Within PET-OMAD-S (machine-learned potential), Ag5In2Sn (Pmmm) is found to have a K_0 of 82 GPa.
Within r2SCAN, Zr3AuN (Pm-3m) is found to have a K_0 of 170 GPa.
Within HSE06, MnAuZn6 (P4/mmm) is found to have a K_0 of 86 GPa.
ScHfRuCo (P4mm) was studied in MACE-MPA-0 (machine-learned potential), where its K_0 equals 144 GPa.
Within PBEsol, Zn10STe9 (Cm) is found to have a K_0 of 52 GPa.
Within MACE-MPA-0 (machine-learned potential), Lu4Zr3O12 (P1) is found to have a K_0 of 175 GPa.
Within SevenNet-l3i5 (machine-learned potential), Co3Ni4Cu (P4mm) is found to have a K_0 of 177 GPa.
Y6AsSe5 (C2/m) was studied in PBEsol, where its K_0 equals 85 GPa.
Within PET-MAD-S 1.6+D3(BJ) (machine-learned potential), SnGeTe3S (P1) is found to have a K_0 of 19 GPa.
Within MACE-MPA-0 (machine-learned potential), CuAg5ZnO8 (Immm) is found to have a K_0 of 95 GPa.
Within r2SCAN, MgZn2S3 (Cmc21) is found to have a K_0 of 72 GPa.
AlGa3N2PSb (Imm2) was studied in PET-OMat-S (machine-learned potential), where its K_0 equals 85 GPa.
Fe5Co4Pd (P4/m) was studied in PBEsol, where its K_0 equals 204 GPa.
Within PBEsol, Mg3Pt7 (C2/m) is found to have a K_0 of 193 GPa.
CuAu-ordered copper indium sulfide was studied in PET-OMAD-S (machine-learned potential), where its K_0 equals 73 GPa. Experimentally, CuInS2 (I-42d) has a bulk modulus of 75 GPa.
Within PBEsol, Au2Ag3Cu2 (Cmmm) is found to have a K_0 of 142 GPa.